compound; symmetry; functional; remark; result; experiment
Sr2ZnPoO6; C2/m; r2SCAN; -; "avg. Bader vol. (Sr) 16.4 Å^3; avg. Bader vol. (Zn) 8.4 Å^3; avg. Bader vol. (Po) 11.4 Å^3; avg. Bader vol. (O) 13.6 Å^3"; -
CaAu4Si; Cmcm; r2SCAN; -; "electron occupation of the 5d subshell per gold atom 9.7; gold 5d band centre (filled states only, Fermi level at zero) -4.78 eV; electron occupation of the 3p subshell per silicon atom 3.3; silicon 3p band centre (filled states only, Fermi level at zero) -4.17 eV"; -
Ca₂HfTiP₄; P2/m; r2SCAN; -; "electron occupation of the 5d subshell per hafnium atom 2.8; electron occupation of the 3d subshell per titanium atom 2.7; titanium 3d band centre (filled states only, Fermi level at zero) -2.56 eV; electron occupation of the 3p subshell per phosphorus atom 4.3; phosphorus 3p band centre (filled states only, Fermi level at zero) -2.56 eV"; -
Nb₅Ni₄As₄; I4/m; r2SCAN; -; "average Bader charge of Nb 0.94 e; average Bader charge of Ni -0.12 e; average Bader charge of As -1.06 e"; -
SrMg14FeO16; Pmmm; r2SCAN+U; -; "elastic stiffness C44 132 GPa; elastic stiffness C55 118 GPa; elastic stiffness C66 127 GPa"; -
Co₄Pt; Imma; r2SCAN; -; electronic density of states at the Fermi level N(E_F) 0.63 per eV per atom; -
Y₄Rh₃Ge; Pmm2; r2SCAN; -; electronic density of states at the Fermi level N(E_F) 0.48 per eV per atom; -
NaAlTa(PO₄)₃; R3c; r2SCAN; -; "electron occupation of the 2p subshell per oxygen atom 5.0; centre of gravity of the occupied O 2p states with respect to the top of the valence band -3.19 eV"; -
Sr₂CaMg₆; P6/mmm; r2SCAN; -; "ε″ (interband, 0.5 eV) 100; ε″ (interband, 0.75 eV) 52; ε″ (interband, 1 eV) 29; ε″ (interband, 1.25 eV) 18; ε″ (interband, 1.5 eV) 9.1; ε″ (interband, 2 eV) 7.5"; -
C₅H₁₁IN₂OS; P1̄; r2SCAN+rVV10; -; ρ 1.99 g/cm3; -
Sc4O; Pm-3m; r2SCAN; -; "reflectivity for light of wavelength 450 nm 40 %; reflectivity for light of wavelength 550 nm 49 %; reflectivity for light of wavelength 633 nm 52 %; reflectivity for light of wavelength 650 nm 51 %"; -
RbKPb₂Sb₂; P3m1; r2SCAN+rVV10; -; "rubidium electric field gradient (V_zz) -1.92 ×10²¹ V/m²; (V_xx − V_yy)/V_zz at the Rb site 0.00; Rb quadrupolar coupling constant C_Q (absolute value) 6.18 MHz; position of the highest-frequency peak in the rubidium NQR spectrum 3.09 MHz; potassium electric field gradient (V_zz) -0.37 ×10²¹ V/m²; (V_xx − V_yy)/V_zz at the K site 0.00"; -
ThAgAsO; P4/nmm; r2SCAN; -; average volume per atom 18.3 Å^3/atom; -
ScZr2Rh2; Cmcm; r2SCAN; -; "resistivity–mean free path product along the worst axis 59.3 ×10⁻¹⁶ Ω m²; spin polarisation of the current 3 %"; -
Y₂Pd₂Sn; Cmmm; r2SCAN; -; "ε″ (interband, 0.5 eV) 45; ε″ (interband, 0.75 eV) 31; ε″ (interband, 1 eV) 24; ε″ (interband, 1.25 eV) 19; ε″ (interband, 1.5 eV) 19; ε″ (interband, 2 eV) 15"; -
Sc3NbCo8; R3m; r2SCAN; -; theoretical bandgap 0.00 eV; -
CuSbSe₂; Pm; r2SCAN+rVV10; -; "K/μ 1.81; longitudinal sound velocity 3.13 km/s; transverse elastic wave velocity v_t 1.77 km/s; v_m 1.96 km/s; θ_D 200 K; minimum lattice thermal conductivity κ_min 0.43 W/(m·K)"; -
CaSnI4; P2/m; r2SCAN+rVV10; -; "shortest Ca–I distance 3.13 Å; shortest Sn–I distance 3.18 Å"; -
K3Cr2Br9; P63/m; r2SCAN+U+rVV10; -; "shortest Cr–Br distance 2.45 Å; shortest K–Br distance 3.38 Å"; -
La₆AgIn₅; Cmmm; r2SCAN; elastically unstable; ρ 6.83 g/cm3; -
Rb₂PuBr₄Cl₂; C2/m; r2SCAN+U; -; average volume per atom 34.7 Å^3/atom; -
KPbBeBr₅; C2/c; r2SCAN+rVV10; -; "average Bader charge of K 0.87 e; average Bader charge of Pb 1.22 e; average Bader charge of Be 1.69 e; average Bader charge of Br -0.75 e"; -
CrP₂O₇; P2₁/c; HSE06; -; largest sphere-integrated Cr moment magnitude 1.70 Bohr magnetons; -
Mn₄Ta₂O₉; P3̄c1; HSE06; -; largest sphere-integrated Mn moment magnitude 4.23 Bohr magnetons; ordered moment 4.8 μB (trigonal corundum-derived, for Mn, 1 K, powder neutron diffraction)